Within r2SCAN+D3(BJ)-ATM, tetragonal VIr2 [I41/amd] is found to have a volume of 13.8 Å³/atom.

As measured, UGeO4 (I41/a) has a volume of 12.09 Å³/atom (diffraction). scheelite-type UGeO4 was studied in MACE-MPA-0 (machine-learned potential), where its volume equals 12.2 Å³/atom.